formula & space group & system & method & remark & result & measured \\
\hline
CdBa$_2$TeO$_6$ & Fm$\bar{3}$m & - & r2SCAN+rVV10 & - & electron band mass 0.27 m0 & - \\
K-Ba-Au compound KBaAu$_2$ & Fm$\bar{3}$m & wavelength: 633, thickness: 10 & DFT (PBEsol) & - & reflectance contrast between polarisations at 633 nm 0 points & - \\
LiIr & P-6m2 & - & r2SCAN meta-GGA & - & crystal density 12.48 g/cc; energy relative to competing phases 24 meV per atom; cohesive energy (E$_{coh}$) 4.61 eV/atom; DOS at E$_F$ 0.54 per eV per atom & - \\
LiYCu$_2$P$_2$ (lithium yttrium copper phosphide) & P$\bar{3}$m1 & - & r2SCAN meta-GGA & - & volume per atom 14.9 Å³/atom & - \\
Rb2SrTa2O7 & I4/mmm & - & r2SCAN meta-GGA & - & highest Γ-point phonon frequency without LO–TO splitting 799 1/cm; wavenumber of the most intense infrared absorption band 138 1/cm; IR intensity ratio I$_{max}$/ΣI 43 %; band strength A of the most intense infrared absorption 6232 km/mol per formula unit; total integrated infrared absorption intensity per unit volume 79.48 km/mol per Å³ & - \\
Li2TiVO4 & P2/m & - & r2SCAN+U & - & volume per atom 9.1 Å³/atom & - \\
Mo-Mn compound Mo$_7$Mn & Im$\bar{3}$m & transition: Curie & PBE linear response, Monte Carlo & - & Curie temperature from linear response 339 K & - \\
TlErP2Se6 & P21 & - & r2SCAN+rVV10 & - & volume per atom 25.6 Å³/atom & - \\
TcLiO$_2$F$_4$ & P$\bar{4}$2$_1$m & - & r2SCAN+rVV10 with independent particles and HSE06's gap & - & ε$_∞$ (IPA) 3.68; Abbe no. 19.7; polarization anisotropy of the absorption onset 0.00 eV; linear absorption coefficient at a wavelength of 589 nm 0.00 per μm & - \\
Sr-Au compound Sr$_3$Au$_2$ & R$\bar{3}$ & - & DFT (PBEsol) & - & crystal density 6.83 g/cc; DOS at E$_F$ 0.56 per eV per atom & - \\
CaHfO$_3$ (calcium hafnium oxide) & Ima2 & - & HSE06 hybrid DFT & - & volume per atom 13.0 Å³/atom & - \\
FeO & P4/nmm & - & r2SCAN meta-GGA & - & volume per atom 9.6 Å³/atom & FeO (R-3m): volume = 10.04 Å³/atom (12 K, diffraction) \\
SrIrSi (strontium iridium silicide) & P2$_1$3 & - & r2SCAN, harmonic & - & frequency of the lowest-lying optic mode at the Brillouin-zone centre (r²SCAN, imaginary taken as negative) 55 1/cm; highest optical phonon frequency at the Gamma point calculated with r2SCAN without LO/TO splitting 393 1/cm; minimum r2SCAN phonon frequency at cell-doubling zone-boundary points (negative if imaginary) 37 1/cm; frequency of the leading phonon instability in r²SCAN (negative, 0 if no mode is unstable) 0 1/cm; r²SCAN maximum phonon frequency ω$_{max}$ 396 1/cm; average phonon frequency (r2SCAN) 166 1/cm & - \\
CdSb$_2$Br$_2$ & P$\bar{3}$m1 & - & r2SCAN with independent particles and rev-vdW-DF2's gap & - & ε$_∞$ (IPA) 9.40; polarization anisotropy of the absorption onset 0.61 eV & - \\
NbPtNBr$_4$ & P4 & - & r2SCAN+rVV10 & - & formation energy from the elements -0.35 eV/atom & - \\
Sn$_4$As$_2$Te & R$\bar{3}$m & - & vdW-DF-cx & - & crystal density 6.65 g/cc; DOS at E$_F$ 0.27 per eV per atom & - \\
In$_2$HfCl$_6$ (indium hafnium chloride) & Fm$\bar{3}$m & - & r2SCAN+rVV10 & - & formation energy from the elements -1.71 eV/atom & - \\
Ti$_3$C$_2$O & P6$_3$/mmc & - & r2SCAN meta-GGA & - & volume per atom 10.1 Å³/atom & - \\
Li$_3$Mg$_3$Al$_2$Si (lithium magnesium aluminum silicide) & P$\bar{6}$2m & - & r2SCAN meta-GGA & - & formation energy from the elements -0.10 eV/atom & - \\
Y-Pt-Zn compound YPtZn & Pnma & - & r2SCAN+rVV10, from the optical spectrum & - & free-carrier plasma energy 4.08 eV & - \\
Li-Mg-Bi compound LiMg$_2$Bi & Fm$\bar{3}$m & - & r2SCAN, for the best-conducting or the mean polarisation & above a zero of ε1 at 0.58 eV that is too damped to count & lowest plasmon excitation energy (polarization-averaged or polarized along the best-conducting direction) 11.27 eV & - \\
hexagonal TiBaS$_3$ & P6$_3$/mmc & - & HSE06 hybrid DFT & - & calculated minimum direct band gap 0.06 eV & band gap = 0.27 eV (lowest infrared absorption edge) \\
GeAsS & C2/m & - & an independent-particle absorption spectrum (r2SCAN+D4, shifted to HSE06's gap) & - & photon energy at α = 1 × 10⁴ cm⁻¹ 1.08 eV; ε$_∞$ (IPA) 8.80; Δn(ω→0) in the IPA 0.450; n(0) (IPA) 2.97; calculated energy of the absorption threshold above the fundamental gap 0.14 eV & - \\
Rb2MgH2F2 & I4/mmm & - & r2SCAN meta-GGA & - & Brillouin figure (n⁷p²/ρv)_max 50.2 10⁻⁹ m² s/kg; mean refractive index change per unit pressure 7.55 10⁻³ per GPa; maximum stress-optic coefficient 6.57 per TPa; highest AO figure of merit for longitudinal acoustic waves 2.41 10⁻¹⁵ s³/kg & - \\
LuScS3 & Pmmn & temperature: 300 & Boltzmann equation in PET-MAD (on a structure that the potential relaxed and DFT didn't) & - & MFP below which phonons contribute 50% of κ$_{lat}$ at 300 K (ML potential, BTE) 36.9 nm & - \\
KZr$_2$Te$_6$ (potassium zirconium telluride) & Immm & - & r2SCAN+rVV10, for the best-conducting or the mean polarisation & - & photon energy at which the imaginary part of the interband dielectric function reaches 1 (highest-conductivity polarization or polarization average) 0.41 eV; lowest plasmon excitation energy (polarization-averaged or polarized along the best-conducting direction) 15.18 eV & - \\
RbNbS$_3$ (rubidium niobium sulfide) & P6$_3$mc & - & HSE06 hybrid DFT & - & calculated minimum direct band gap 0.88 eV & - \\
LiYCu$_4$Te$_4$ (lithium yttrium copper telluride) & P2/m & - & r2SCAN+rVV10, averaged at 300 K & - & direction-averaged hole mass 0.38 m0 & - \\
Mg-Cu-Al compound MgCuAl & Imma & - & r2SCAN meta-GGA & - & solar-weighted absorptance of a planar surface 28 %; plasmonic quality factor −ε$_1$/ε$_2$ at 250 nm 1.14; spectral reflectance at 250 nm 62 %; luminous transmittance in daylight (10 nm film) 13 %; reflectance contrast between polarisations at 250 nm 3 points; plasma frequency anisotropy ω$_p$,mid/ω$_p$,max along the principal axes 0.99 & - \\
Ga$_2$GeO$_5$ & C2/c & - & r2SCAN, averaged at 300 K & - & direction-averaged hole mass 2.53 m0 & - \\
YAlC (yttrium aluminum carbide) & Cmcm & - & r2SCAN+rVV10 & - & largest principal plasma frequency 4.66 eV; largest minus smallest principal plasma frequency 2.30 eV & - \\
ThCl$_3$ (thorium chloride) & P6$_3$/m & - & r2SCAN+rVV10 & - & formation energy from the elements -2.37 eV/atom & - \\